Simulation summary

PBEsol run on LuPo (R-3m) finished: cell volume per atom = 29.1 Å³ per atom; vs measured: LuPo (Fm-3m): volume = 29.20 Å³/atom (diffraction)
HSE06 run on NiAs-type magnesium sulphide finished: cell volume per atom = 17.5 Å³ per atom; vs measured: MgS (Fm-3m): volume = 17.61 Å³/atom (diffraction)
SevenNet-l3i5 (machine-learned potential) run on Ba2UMgS6 (#225) finished: cell volume per atom = 25.9 Å³ per atom
HSE12+SOC run on Li2ThBi2 (#164) finished: cell volume per atom = 28.0 Å³ per atom